Ba2YF7 in C2/c was studied in HSE, where its theoretical energy band gap equals 9.21 eV. Within r2SCAN+rVV10, BrN2Ra2 in C2/c, no. 15 is found to have a theoretical energy band gap of 0.00 eV. Within HSE, BaIr4Se8 in C2/m is found to have a theoretical energy band gap of 1.46 eV. Within HSE, C22H20N2O3 in P1, no. 1 is found to have a theoretical energy band gap of 3.16 eV. MnMoO6Ra2 in Fm-3m, no. 225 was studied in r2SCAN+U, where its theoretical energy band gap equals 1.87 eV. Rb2NaTlP2 in Ibam was studied in HSE, where its theoretical energy band gap equals 1.30 eV. Within r2SCAN+U, NiO12P3Ti2 in R-3c, no. 167 is found to have a theoretical energy band gap of 0.27 eV. Within HSE, AgTeO4 in C2/c is found to have a theoretical energy band gap of 1.74 eV. O8P2SnSrZn in P-1, no. 2 was studied in HSE, where its theoretical energy band gap equals 4.52 eV. Within HSE, CuPdPtRh in P4mm, no. 99 is found to have a theoretical energy band gap of 0.00 eV. Within HSE, Cs2F6NaV in C2/m, no. 12 is found to have a theoretical energy band gap of 3.64 eV. C7H13CoN6 in P21/m, no. 11 was studied in HSE, where its theoretical energy band gap equals 6.03 eV. Within HSE, C3H12BiCl3N6S3 in Cc is found to have a theoretical energy band gap of 4.03 eV. Within HSE, BBa3PS7 in Pnma, no. 62 is found to have a theoretical energy band gap of 3.26 eV. Within HSE, CCl12Ti6 in P1, no. 1 is found to have a theoretical energy band gap of 1.99 eV. Within HSE, Pb2CdO2BrCl in Cm is found to have a theoretical energy band gap of 3.19 eV. Within r²SCAN, H4Th2Tl in I4/mcm, no. 140 is found to have a theoretical energy band gap of 0.00 eV. Within r2SCAN+rVV10, Ba3TaAs4 in Pnma is found to have a theoretical energy band gap of 0.00 eV. Br8Ga2NaPa in P2/m, no. 10 was studied in HSE, where its theoretical energy band gap equals 1.53 eV. Ca2O16Zr7 in R-3, no. 148 was studied in HSE, where its theoretical energy band gap equals 5.49 eV. Within HSE, F2HMgRb in P4/mmm, no. 123 is found to have a theoretical energy band gap of 6.92 eV. AlMg2Zn3 in Fmmm, no. 69 was studied in r²SCAN, where its theoretical energy band gap equals 0.00 eV. Within r²SCAN, Ag3Ga8Mg2 in C2/m, no. 12 is found to have a theoretical energy band gap of 0.00 eV. Sr8Ga3N8 in C2/m was studied in HSE, where its theoretical energy band gap equals 0.00 eV. Experimentally, Zr0.5Ti0.5O2 (alloy, Pbcn) has a band gap of 3.65 eV (diffuse reflectance at room temperature). ordered Zr0.5Ti0.5O2 in P2/c, no. 13 was studied in GW (G0W0 from r2SCAN), where its theoretical energy band gap equals 4.96 eV. Within HSE, Ra2PbO4 in I4/mmm is found to have a theoretical energy band gap of 2.18 eV. Within HSE, NiH3IO6·6H2O in Pc, no. 7 is found to have a theoretical energy band gap of 4.31 eV. Within r²SCAN, CaN4NiTa2 in Cmcm, no. 63 is found to have a theoretical energy band gap of 0.00 eV. Within HSE, B7BrCo3O13 in F222, no. 22 is found to have a theoretical energy band gap of 4.83 eV. BBr4Cs in Cmcm, no. 63 was studied in r2SCAN+rVV10, where its theoretical energy band gap equals 5.10 eV. Within HSE, ThFeAsN in P4/nmm is found to have a theoretical energy band gap of 1.02 eV. Ca4Cl2Se3 in C2/m, no. 12 was studied in HSE, where its theoretical energy band gap equals 3.66 eV.